DFT results

hexagonal AgSb in P-6m2, No. 187 by r2SCAN => resistivity times mean free path, ρλ (in the basal plane) 8.041 10⁻¹⁶ Ω m², resistivity times mean free path, ρλ (along c) 11.89 10⁻¹⁶ Ω m²
AlB2-type HfB2 in P6/mmm, at 2.5 GPa by PET-MAD-S 1.6 (machine-learned potential) => volume 10 Å³/atom; vs measured: HfB2 (P6/mmm) at ambient pressure: volume 9.90 Å³/atom (diffraction)
L1₁-ordered PtCu, biaxial ε_∥ = +2%, (0001) plane by MEAM (force field) => lowest optical phonon at the zone centre (negative if imaginary) 105.6 cm⁻¹
tetragonal SnGeSe4 in I-4, No. 82 by PET-OMAD-S (machine-learned potential) => bulk modulus 13 GPa
epsilon-FeSi in P2_13, No. 198, 12 GPa by PBEsol => shear modulus (Hill average) 175.2 GPa, Young's modulus (Hill average) 438.8 GPa, elastic constant C11 513.2 GPa, elastic constant C12 186.5 GPa, elastic constant C44 183.6 GPa, Poisson's ratio (Hill average) 0.252; vs measured: FeSi (P213) at ambient pressure: shear modulus 116.5 GPa (ultrasonic interferometry with synchrotron X-rays), Young's modulus 310 GPa, C11 346.3 GPa (single crystal, 6.5 K, ultrasonic pulse-echo), C12 113 GPa (single crystal, 300 K), C44 139.2 GPa (single crystal, 6.5 K, ultrasonic pulse-echo)
monoclinic Cd2TeSe in Cm, No. 8 by PBEsol => formation energy -0.5 eV/atom
cubic Ir2Sb in Fm-3m, No. 225 by PBE => lowest optical phonon at the zone centre (negative if imaginary) 146.8 cm⁻¹
cubic InP in F-43m, No. 216, -3% uniaxial strain parallel to [001] by SCAN => hole mass (harmonic mean over directions) 0.154 m_e, energy relative to the unstrained cell 4.920 meV/atom, uniaxial stress, positive in tension -1.767 GPa; vs measured: unstrained InP (F-43m): hole mass 0.56 m_e (300 K)
wurtzite GaN, biaxial ε_∥ = +1.6%, (11-20) plane by HSE06@PBE => calculated smallest direct gap 2.887 eV; vs measured: unstrained GaN (P63mc): band gap 3.45 eV (298 K, direct)
trigonal Pt2Al3 in P-3m1, No. 164, 10 GPa by PBEsol => lattice constant a 4.126 Å, lattice constant c 5.102 Å, density 10.40 g/cm³, mean distance to the nearest neighbour 2.467 Å, shortest distance from Al to its first shell of neighbours 2.453 Å, longest distance from Al to its first shell of neighbours 2.992 Å; vs measured: Pt2Al3 (Ni2Al3 type, P-3m1) at ambient pressure: a = 4.207, c = 5.173 Å (powder XRD with LaB6 standard); Pt2Al3 (phase not stated) at ambient pressure: density 9.862 g/cm³ (phase stable below 1794 K, X-ray)
MgZnO2 in P-6m2 by PET-MAD-S 1.6 (machine-learned potential) => mean lattice thermal conductivity at 300 K 30.27 W/(m K), lattice thermal conductivity across the c axis at 300 K 23.76 W/(m K), lattice thermal conductivity along the c axis at 300 K 43.30 W/(m K), mean lattice thermal conductivity at 300 K with a single isotope of each element 31.64 W/(m K)
antifluorite K2S, +1% uniaxial strain parallel to [111] by GW (G0W0 from LDA) => calculated smallest direct gap 4.293 eV
cubic AlAs, [111] axis strained by +1%, remaining dimensions unchanged by PBEsol => mean distance to the nearest neighbour 2.463 Å, shortest distance from As to its first shell of neighbours 2.463 Å, longest distance from As to its first shell of neighbours 2.472 Å
hexagonal SrAs in P-62m, No. 189 by PBEsol => shear modulus (Hill average) 25.49 GPa, Young's modulus (Hill average) 64.01 GPa, elastic constant C11 77.09 GPa, elastic constant C12 32.64 GPa, elastic constant C13 26.02 GPa, elastic constant C33 70.49 GPa
perovskite KMgF3 in Pm-3m, No. 221 by PBEsol => volume 13 Å³/atom; vs measured: volume 12.67 Å³/atom (diffraction)
orthorhombic ZrSi2 in Cmcm, No. 63 by PET-OMAD-S (machine-learned potential) (remark: without LO-TO splitting) => highest zone-center phonon frequency 437 cm-1
cubic Rb4Br3Cl in Pm-3m, No. 221 by PET-OMAD-S (machine-learned potential) => bulk modulus 15 GPa
gamma-TiAl in P4/mmm, No. 123, biaxial ε_∥ = -1.5%, (001) plane by PET-OMAD-S (machine-learned potential) => lowest optical phonon at the zone centre (negative if imaginary) 271.9 cm⁻¹
zinc-blende GaP in F-43m by PBEsol => shear modulus (Hill average) 53.16 GPa, Young's modulus (Hill average) 132.1 GPa, elastic constant C11 135.0 GPa, elastic constant C12 60.71 GPa, elastic constant C44 67.59 GPa, highest zone-centre vibration of the computed cell 359.3 cm⁻¹; vs measured: shear modulus 58 GPa (zincblende, isotropic polycrystal average), Young's modulus 142 GPa, C11 141.2 GPa (single crystal, 300 K), C12 63 GPa (293 K), C44 70.47 GPa (single crystal, 300 K)
tetragonal MgZnSe2 in P-4m2, No. 115 by PBEsol => volume 24 Å³/atom
RuO2 in P42/mnm, at 6 GPa by PBEsol => phonon-limited resistivity at 300 K 37 μΩ cm; vs measured: RuO2 (P42/mnm) at ambient pressure: resistivity 28 μΩ cm (295 K)
Pt2Cu in P-3m1 by PBEsol => volume 14 Å³/atom
tetragonal TiWGe2 in P4mm, No. 99 by PET-MAD-S 1.6 (machine-learned potential) => formation energy -0.2 eV/atom
rhombohedral NaMoO2 in R-3m, No. 166 by PBEsol => bulk modulus 169 GPa
antifluorite Li2Se, biaxial ε_∥ = -1%, (111) plane by PET-OMat-S (machine-learned potential) => mean lattice thermal conductivity at 300 K 9.673 W/(m K), lattice thermal conductivity across the c axis at 300 K 9.871 W/(m K), lattice thermal conductivity along the c axis at 300 K 9.279 W/(m K), mean lattice thermal conductivity at 300 K with a single isotope of each element 10.43 W/(m K)
cubic Laves phase HfW2 by r2SCAN => electron-phonon coupling constant λ 0.197, electrons' mean free path at 300 K 17.55 nm
half-Heusler TiPtSn by GW (G0W0 from PBE) => calculated smallest direct gap 1.874 eV
tetragonal CaPbSe2 in P4/mmm, No. 123 by PET-OMAD-S (machine-learned potential) => transverse speed of sound in a polycrystal 2.048 km/s, elastic Debye temperature 225.9 K
rock-salt SrS by PBE => hole mass (harmonic mean over directions) 0.521 m_e
TiAl3-type NbGa3, biaxial ε_∥ = +0.75%, (001) plane by r2SCAN => resistivity times mean free path, ρλ (along c) 44.02 10⁻¹⁶ Ω m², energy relative to the unstrained cell 1.852 meV/atom, mean in-plane stress, positive in tension 2.482 GPa
trigonal ScAlN2 in P3m1, No. 156 by PET-MAD-S 1.6+D3(BJ) (machine-learned potential) => volume 12 Å³/atom
wurtzite ZnO in P63mc, -1% biaxial strain in the (0001) plane by MACE-MPA-0 (machine-learned potential) => energy relative to the unstrained cell 1.691 meV/atom, mean in-plane stress, positive in tension -2.203 GPa